DFT results

Q: What does HSE06 give for YWN3 [Ama2]?
A: The computed E_gap is 2.5 eV.

Q: What does r2SCAN give for Ge [P-3m1]?
A: The formation energy per atom is 0.1 eV per atom.

Q: What does r²SCAN+U give for HgCrSiF6 [P4/m]?
A: The largest atomic magnetic moment is 2.98 μB, the magnetisation μ0M is 0.00 T and the energy gain of the FM state over the most stable alternative spin configuration is -66 meV per magnetic atom.

Task: estimate the PBE result for Mo5As4 [I4/m].
Answer: shear modulus 84 GPa and modulus of elasticity 212 GPa

Task: estimate the r²SCAN+rVV10 result for Bi2CdSe4 [Fd-3m].
Answer: volume per atom 30 A^3/atom

Task: estimate the r²SCAN+U result for LiV2O5 [Pnma].
Answer: volume per atom 12 A^3/atom
When it is measured, the volume is 11.66 Å³/atom (diffraction).

Q: What does r2SCAN give for Y2NiFeO6 [P2_1/c]?
A: The energy gain of the FM state over the most stable alternative spin configuration is -31 meV per magnetic atom.

Task: estimate the r2SCAN result for Rb3LaF6 [R3].
Answer: density 3.67 g cm⁻³ and cohesive energy of the solid 4.65 eV per atom